Computed values

Crystal	Space group	System	Functional	Remark	Result	experiment
Ca₂Cu₂HfS₅	C2/m	-	the Bethe-Salpeter equation for an X-ray absorption spectrum (on r²SCAN's bands)	at one of S's 3 sites	cross-section at the first peak of the S K edge by the Bethe-Salpeter equation 0.11 Mb	-
Y3InN	Pm-3m	-	r2SCAN	-	density 5.91 g/cm³; energy above competing phases -97 meV/atom; cohesive energy 5.09 eV/atom; states at Fermi level 0.40 per eV per atom	-
Gd2Co3Ga9	Cmcm	-	r²SCAN+DMFT at 600 K with a fixed double counting	with mostly assumed scattering	paramagnet's electronic thermal conductivity at 600 K by DMFT 17.8 W/(m K)	-
BaInZn	C2/m	-	r2SCAN	-	energy of formation -0.41 eV/atom	-
ErFe₆Ge₆	P6/mmm	(112̄0) facet	r2SCAN	-	surface energy 1.45 J/m2	-
GeRuV₂	F4̄3m	-	r2SCAN	-	volume 13.6 Å³/atom	-
La2Al2Si3	C2/m	-	r2SCAN	-	net moment 0.00 μB/atom	-
Ag₂SeSiTe₂	Cmc2₁	-	r²SCAN+rVV10	-	calculated least direct gap 1.01 eV	-
Fe₃GaTa₂	P6₃/mmc	-	r2SCAN	-	density 12.17 g/cm³; energy above competing phases -40 meV/atom; cohesive energy 5.65 eV/atom; states at Fermi level 0.67 per eV per atom	-
CuGe₄Hf₂	Cmcm	(1 0 1) facet	LDA	-	surface energy 1.76 J/m2	-
scheelite-type CaMoO₄	-	-	r²SCANh	-	electronic permittivity 3.61; lowest optical vibration at Γ 115 cm⁻¹; highest vibration at Γ, with the longitudinal shift 935 cm⁻¹	-
BaCl₄Zn	Pnna	-	r²SCANh	-	volume 28.8 Å³/atom	BaCl4Zn (Pbcn): volume = 28.37 Å³/atom (diffraction)
GdO₆SbTi	P312	-	r2SCAN	-	volume 12.8 Å³/atom	-
OsPt₃Si₄	Pm	-	r2SCAN	-	density 12.45 g/cm³; energy above competing phases -8 meV/atom; cohesive energy 6.13 eV/atom; states at Fermi level 0.17 per eV per atom	-
ScCrTeO6	P-31c	-	r2SCAN	without LO-TO splitting	top optical phonon 748 cm-1	-
MgN₂Zr	I4₁/amd	-	r²SCAN+rVV10	-	lattice thermal conductivity in its best direction at 300 K by the Boltzmann equation in r2SCAN 14.50 W/(m K)	-
Cs3P7	P41	-	an optimally tuned hybrid (PBE-based)	-	tuned share of exact exchange at short range 29.3 %; spread of the Wannier function that it's tuned on 7.25 Å²	-
AuBiTl₃	C2/m	-	r2SCAN	-	density 11.68 g/cm³; energy above competing phases 26 meV/atom; cohesive energy 2.41 eV/atom; states at Fermi level 0.47 per eV per atom	-
Mo₉NiSi₆	I4̄2m	-	r2SCAN	-	volume 13.9 Å³/atom	-
Ag₃Ba₂Bi₄Li	P4mm	-	r2SCAN	-	energy of formation -0.56 eV/atom	-
Ag₂Ca	Imma	(1 1 2) facet	r2SCAN	-	work function 3.49 eV	-
RbZn4P3	P4/mmm	(102) surface	r²SCAN+rVV10	-	surface energy 0.53 J/m2	-
Bi2TeO6	Cmce	-	r2SCAN	-	energy of formation -1.25 eV/atom	-
Al₂GeN₄Zn	Pmn2₁	temperature: 900, bands: hse06, carriers: electrons, doping: 19	AMSET without the carriers' screening of phonons (r²SCAN's bands fitted to HSE06's, with spin-orbit coupling)	-	mobility of electrons at 900 K by AMSET 43 cm²/(V s); mobility of electrons at 900 K by AMSET along the second-best axis 43 cm²/(V s); share of polar phonons in the pure crystal's scattering of electrons at 900 K 95 %; rate at which polar phonons scatter electrons in the pure crystal at 900 K 130.5 per ps; mobility with 10¹⁹ electrons per cm³ at 900 K by AMSET 32 cm²/(V s); conductivity with 10¹⁹ electrons per cm³ at 900 K by AMSET 51 S/cm	-